We ran DFT-PBEsol on ordered Ga0.2Al0.8Sb (space group Imm2) (-2.25% biaxial strain parallel to (010), zero out-of-plane strain) and found that its average in-plane stress (tensile positive) is -3.184 GPa.
When a sheet of ZrSSe is calculated with HSEsol (remark: doubtful), the VBM depth below vacuum is 7.25 eV.
We ran DFT-PBEsol on GaP (space group R-3m) ((11-20)-plane biaxial strain: -1%) (remark: doubtful) and found that its electron effective mass m* is 0.27 mₑ. When GaP (F-43m) is measured, the electron mass is 0.254 m_e (n-type, cyclotron mass, B along [100], pulsed-field cyclotron resonance).
When B2NP (space group P3m1) is calculated with DFT (r2SCAN), the orientationally averaged effective hole mass (harmonic average) is 0.310 mₑ.
We ran GFN1-xTB (tight binding) on zinc blende GaAs (space group F-43m) ((001)-plane biaxial strain: +1.5%) and found that its lowest q = 0 optical phonon frequency ν_opt (minus sign if imaginary) is 206.6 cm⁻¹.
We ran PBE+U on K2Co3TiF12 (space group R-3m) and found that its largest on-site spin moment is 2.790 μB.
We ran DFT-PBE on Fe (space group I4/mmm) (-1% biaxial strain in the (001) plane) and found that its DOS near E_F (about ±0.4 eV) is 1.203 states/eV per atom, its largest on-site spin moment is 1.589 μB, its strain-induced change in total energy is 3.455 meV per atom and its average in-plane stress (tensile positive) is -5.068 GPa. As measured, unstrained Fe (γ, Fm-3m) has an ordered moment of 0.7 μB (for Fe, neutron diffraction).
When rock salt YS (space group Fm-3m) is calculated with DFT-PBEsol, the formation enthalpy is -2.17 eV per atom.
We ran DFT-PBE on RbNaH2O2 (space group Pm) and found that its calculated bandgap energy is 2.52 eV.
When HgMg2SeTe2 (space group I-4m2) is calculated with PBEsol+D3(BJ), the elastic-constant Debye temperature T_D is 155.5 K.
When a sheet of SnO2 is calculated with PBE0@PBE, the calculated bandgap energy is 5.11 eV.
When a sheet of MoSe2 (strained +2.25% along both in-plane axes) is calculated with MS2, the VBM depth below vacuum is 5.60 eV.
When SrCaAl2O6 (space group P4/mmm) (+0.75% uniaxial strain along [001]) is calculated with MACE-MPA-0 (machine-learned potential), the strain-induced change in total energy is 0.319 meV per atom and the uniaxial stress (+ tensile, − compressive) is 1.187 GPa.
When PtNiCu2 (space group R3m) ((10-10)-plane biaxial strain: +1%) is calculated with DFT-PBEsol, the volume is 12.4 Å^3/atom.
When NbSi4C5 (space group I-4m2) is calculated with PET-OMat-S (machine-learned potential), the K_0 is 197 GPa.
When wurtzite AlAs (space group P63mc) (cell parameters taken from GaAs) is calculated with PET-MAD-S 1.6 (machine-learned potential), the second-order elastic constant C44 is 31.92 GPa, the ν (Hill average) is 0.262, the longitudinal wave speed c_L in a polycrystal is 5.782 km s⁻¹, the shear sound speed (polycrystalline) is 3.285 km s⁻¹ and the elastic-constant Debye temperature T_D is 383.2 K. Experimentally, unstrained AlAs (F-43m) has a Poisson's ratio of 0.27 and a longitudinal speed of sound of 5.7 km/s (approximate, derived from GaAs/AlAs superlattice line frequencies with elastic model, along growth axis, Raman folded acoustic phonons). Experimentally, unstrained AlAs (cubic, F-43m) has a Debye temperature of 417 K (300 K).
When TiVO4 (space group Pmn21) (+1% biaxial strain in the (001) plane) is calculated with DFT-PBEsol, the maximum distance from Ti to its first-shell neighbors is 2.040 angstrom and the strain along the (001) plane normal is -1.249 %.
When HfV2TiO8 (space group Cmm2) is calculated with PET-OMat-S (machine-learned potential), the volume is 11.0 Å^3/atom.
When w-InN ((0001)-plane biaxial strain: +2%) is calculated with DFT-PBE, the volume is 16.4 Å^3/atom. In experiments on unstrained InN (P63mc), the volume is 15.39 Å³/atom (diffraction).
When AlB3N4 (space group Pmm2) (under an applied pressure of 3 GPa) is calculated with PBE+D3(BJ), the volume is 9.2 Å^3/atom.
We ran PET-OMAD-S (machine-learned potential) on BiAs (space group R3m) (cell parameters taken from BiSb) (remark: without LO-TO splitting) and found that its top zone-centre optical mode is 145 cm⁻¹.
When SrAl2ZrO6 (space group P4/mmm) is calculated with rigid-ion Morse (force field) (remark: without LO-TO splitting), the top zone-centre optical mode is 885 cm⁻¹.
We ran B3LYP on ordered Na0.5Li0.5Cl (space group P4/mmm) ((001)-plane biaxial strain: -4.5%) and found that its calculated bandgap energy is 7.44 eV.
We ran GW (G₀W₀@PBE) on GeHfO4 (space group Cmmm) and found that its calculated direct band gap is 3.035 eV.